banalsite (Na2BaAl4Si4O16) (Iba2): calculated and measured properties

### Volume
| source | value | notes |
|---|---|---|
| r2SCAN meta-GGA | 13.23 Å³/atom | calculated |
| lab | 13.29 Å³/atom | diffraction |
| lab | 13.17 Å³/atom | diffraction |